Computed values

Compound & Space group & System & Theory & Result & measured \\
\hline
Sc₆InSnC₂ & Fm3̄m, No. 225 & [110] axis strained uniaxially by -2% & DFT (PBE) & density 4.751 g/cm³; mean distance to the nearest neighbour 2.434 Å; shortest distance from Sc to its first shell of neighbours 2.251 Å; longest distance from Sc to its first shell of neighbours 2.275 Å; mean transverse strain 0.373 % & - \\
ZnSnN₂ & Ima2, No. 46 & - & DFT (PBE) & density 6.287 g/cm³; mean distance to the nearest neighbour 2.063 Å; lattice constant a 6.818 Å; lattice constant b 6.800 Å; lattice constant c 9.667 Å & - \\
PbB₂SnO₆ & R3̄, No. 148 & - & DFT (PBE) & density 5.865 g/cm³; mean distance to the nearest neighbour 1.578 Å; lattice constant a 5.027 Å; lattice constant c 17.21 Å; mean distance from the Sn site to its 6 nearest neighbours 2.087 Å & - \\
ZrSnGe₃SiN₈ & Pm, No. 6 & - & DFT (PBE) & density 4.894 g/cm³; mean distance to the nearest neighbour 1.852 Å; lattice constant a 8.202 Å; lattice constant b 3.196 Å; lattice constant c 8.254 Å; β of the conventional cell 117.0 ° & - \\
quartz (SiO₂) & P3₂21, No. 154 & - & DFT (PBEsol) & density 2.592 g/cm³; mean distance to the nearest neighbour 1.619 Å; lattice constant a 4.950 Å; lattice constant c 5.442 Å; shortest distance from Si to another atom 1.619 Å & density 2.65 g/cm³ (β-quartz (low-temperature, trigonal), 298 K), a = 4.913, c = 5.405 Å (α-quartz) \\
NaLaHf2O6 & Fm-3m & - & DFT (r2SCAN) & density 7.463 g/cm³; mean distance to the nearest neighbour 2.214 Å; mean distance from the Hf site to its 6 nearest neighbours 2.045 Å & - \\
CdZn5Se6 & P3m1 & - & DFT-LDA & density 5.631 g/cm³; mean distance to the nearest neighbour 2.426 Å; lattice constant a 3.971 Å; lattice constant c 19.72 Å; mean distance from the Se site to its 4 nearest neighbours 2.445 Å & - \\
BiAsPI & P3m1 & - & PBE+D3(BJ) & density 6.971 g/cm³; mean distance to the nearest neighbour 2.823 Å; lattice constant a 3.841 Å; lattice constant c 24.71 Å; mean distance from the As site to its first shell of neighbours 2.648 Å & - \\
tetragonal CaTiO₃ & - & - & DFT (PBEsol) & density 4.071 g/cm³; mean distance to the nearest neighbour 2.037 Å; lattice constant a 5.345 Å; lattice constant c 7.763 Å; mean distance from the Ca site to its 8 nearest neighbours 2.543 Å & a = 5.498, c = 7.783 Å (298 K, diffraction); CaTiO3 (orthorhombic, Pnma): density 4.1 g/cm³ \\
orthorhombic SrSnO3 & Pnma & - & DFT (r2SCAN) & density 6.337 g/cm³; mean distance to the nearest neighbour 2.155 Å; lattice constant a 5.740 Å; lattice constant b 8.101 Å; lattice constant c 5.732 Å; mean distance from the Sr site to its 8 nearest neighbours 2.694 Å & density 6.56 g/cm³ (orthorhombic, powder, X-ray density), a = 5.703, b = 8.065, c = 5.711 Å (powder XRD, on the paper's own axes) \\
cubic PbTiO3 & Pm-3m & - & DFT (PBE) & density 8.075 g/cm³; mean distance to the nearest neighbour 2.147 Å; lattice constant a 3.965 Å; mean distance from the Ti site to its 6 nearest neighbours 1.982 Å & a = 3.97 Å (cubic); PbTiO3 (P4mm): density 7.94 g/cm³ \\
antifluorite Na₂Se & - & (110)-plane biaxial strain: +1% & DFT (PBEsol) & density 2.649 g/cm³; mean distance to the nearest neighbour 2.930 Å; shortest distance from Na to its first shell of neighbours 2.930 Å; longest distance from Na to its first shell of neighbours 2.952 Å; strain normal to the (110) plane -0.659 % & unstrained Na2Se (Fm-3m): density 2.5 g/cm³ \\
cubic perovskite KPbBr₃ & Pm3̄m, No. 221 & - & DFT (r2SCAN) & density 3.891 g/cm³; mean distance to the nearest neighbour 3.205 Å; lattice constant a 5.919 Å; mean distance from the K site to its 12 nearest neighbours 4.186 Å & - \\
MgPbS₂ & P4̄m2, No. 115 & - & DFT (PBEsol) & density 4.362 g/cm³; mean distance to the nearest neighbour 2.560 Å; lattice constant a 4.233 Å; lattice constant c 6.282 Å; mean distance from the Pb site to its 4 nearest neighbours 2.816 Å & - \\
LiCaPb₂ & F4̄3m, No. 216 & - & DFT (PBEsol) & density 6.954 g/cm³; mean distance to the nearest neighbour 3.295 Å; lattice constant a 7.610 Å; mean distance from the Pb site to its 8 nearest neighbours 3.295 Å & - \\
Pb₂Pd & I4/mmm, No. 139 & - & rev-vdW-DF2 & density 11.79 g/cm³; mean distance to the nearest neighbour 2.965 Å; lattice constant a 3.395 Å; lattice constant c 12.73 Å; mean distance from the Pb site to its 4 nearest neighbours 2.965 Å & - \\
CuAlC₂O₆ & R3̄, No. 148 & - & DFT (PBE) & density 3.683 g/cm³; mean distance to the nearest neighbour 1.462 Å; lattice constant a 4.629 Å; lattice constant c 15.35 Å; mean distance from the Al site to its 6 nearest neighbours 1.923 Å & - \\
CdHg₄Se₅ & I4̄m2, No. 119 & - & DFT (PBE) & density 7.112 g/cm³; mean distance to the nearest neighbour 2.705 Å; lattice constant a 4.430 Å; lattice constant c 31.17 Å; mean distance from the Se site to its 4 nearest neighbours 2.708 Å & - \\
EuCaHfTiO₆ & F4̄3m, No. 216 & - & DFT (PBE) & density 6.619 g/cm³; mean distance to the nearest neighbour 2.144 Å; lattice constant a 8.022 Å; mean distance from the Ca site to its 12 nearest neighbours 2.837 Å & - \\
ZrGeO₄ & C2/m, No. 12 & - & DFT (PBEsol) & density 4.870 g/cm³; mean distance to the nearest neighbour 1.843 Å; lattice constant a 12.10 Å; lattice constant b 3.863 Å; lattice constant c 7.154 Å; β of the conventional cell 111.7 ° & - \\
SnSi₂ & I4/mmm, No. 139 & - & DFT (PBEsol) & density 5.132 g/cm³; mean distance to the nearest neighbour 2.666 Å; lattice constant a 3.334 Å; lattice constant c 10.18 Å; shortest distance from Sn to another atom 2.977 Å & - \\
KLaAsCl & R3m, No. 160 & - & DFT (PBEsol) & density 3.849 g/cm³; mean distance to the nearest neighbour 3.050 Å; lattice constant a 4.406 Å; lattice constant c 22.21 Å; mean distance from the K site to its 6 nearest neighbours 3.301 Å & - \\
Sc₆GaN₇ & C2/m, No. 12 & - & DFT (PBEsol) & density 4.751 g/cm³; mean distance to the nearest neighbour 2.204 Å; lattice constant a 13.73 Å; lattice constant b 3.139 Å; lattice constant c 7.673 Å; β of the conventional cell 112.4 ° & - \\
SnZnSe₂ & P6̄m2, No. 187 & - & rev-vdW-DF2 & density 4.635 g/cm³; mean distance to the nearest neighbour 2.576 Å; lattice constant a 4.003 Å; lattice constant c 17.66 Å; mean distance from the Se site to its first shell of neighbours 2.605 Å & - \\